Q: What does PET-MAD-S 1.6 (machine-learned potential) give for ordered Cs0.75Rb1.25S [Pm]?
A: The cell volume per atom is 38 Å3/atom.

Q: What does PBEsol+D3(BJ) give for GaAl2P2As [P3m1]?
A: The cell volume per atom is 21 Å3/atom.

Task: estimate the MEAM (force field) result for 2H-AlN (biaxial ε∥ = -2.4%, (11-20) plane).
Answer: cell volume per atom 10 Å3/atom
Experiment gives unstrained AlN (P63mc) a volume of 10.43 Å³/atom (diffraction).

Q: What does N12 give for pyrite-type PtN2?
A: The cell volume per atom is 9 Å3/atom.